DFT results

* K2AgSbO4 (space group I-4), (001) biaxial strain, ε = +1%: HSE volume 18.8 Å3/atom
* SrCuSn2Si (space group I4mm): r2SCAN+rVV10 volume 22.7 Å3/atom
* SrLaPd2Sb2 (space group P-3m1): r2SCAN+rVV10 volume 26.1 Å3/atom
* LaAlF6 (space group Fm-3m): r2SCAN+D3(BJ) volume 17.7 Å3/atom
* ordered Mg0.5Zn0.5S0.75Se0.25 (space group P3m1): r²SCAN volume 22.0 Å3/atom
* Yb2O2Se (space group P-3m1): MACE-MPA-0 (machine-learned potential) (remark: doubtful: it relaxed to a cell whose proportions differ from the given one's by over 8%) volume 18.8 Å3/atom; vs experimental value: volume = 16.41 Å³/atom (diffraction)
* GaSCl (space group P2_1/m): rVV10 volume 24.2 Å3/atom
* ordered ZnS0.5Te0.5 (space group R3m): Stillinger-Weber (force field) volume 24.3 Å3/atom
* CdPtIn (space group F-43m): r2SCAN+rVV10+SOC volume 21.4 Å3/atom
* HZnOF (space group Pnma): r²SCAN volume 9.3 Å3/atom; vs experimental value: volume = 9.38 Å³/atom (diffraction)
* Pb6SeTe5 (space group C2/m): GGA-PBEsol volume 32.6 Å3/atom
* RbNaCdF6 (space group P312): r²SCAN volume 19.0 Å3/atom
* ordered KAlSe0.5S1.5 (space group P1): r²SCAN volume 31.3 Å3/atom
* ordered Ga0.25Al0.75N (space group P-4m2): PET-OMAD-S+D3(BJ) (machine-learned potential) volume 10.5 Å3/atom
* Ca3Cd2Al (space group P4/mmm): GGA-PBEsol volume 26.1 Å3/atom
* β-MoGe2, -0.8% uniaxial strain parallel to [001]: r²SCAN volume 15.0 Å3/atom; vs experimental value: unstrained MoGe2 (Pnma): volume = 15.65 Å³/atom (diffraction)
* Zn2Ga2O5 (space group R3m), (10-10) biaxial strain, ε = -1.5%: MACE-MPA-0 (machine-learned potential) volume 11.3 Å3/atom
* Sc3As2S (space group P-3m1), (0001) biaxial strain, ε = +3.6%: MS0 volume 20.7 Å3/atom
* Sc2AgGa3 (space group Pmm2), pressurized to 16 GPa: BLYP volume 16.5 Å3/atom
* CsSrBiBr6 (space group P312), (11-20) biaxial strain, ε = -0.8%: PET-OMat-S+D3(BJ) (machine-learned potential) volume 42.5 Å3/atom
* CoIrGe2 (space group Pmc2_1): r²SCAN volume 14.0 Å3/atom
* NaAlSe2O8 (space group C2/m): GGA-PBEsol volume 12.9 Å3/atom
* P4Te3 (space group R-3m): PET-OMAD-S (machine-learned potential) volume 21.2 Å3/atom
* ZrTaAl (space group Imma): r2SCAN+SOC volume 19.2 Å3/atom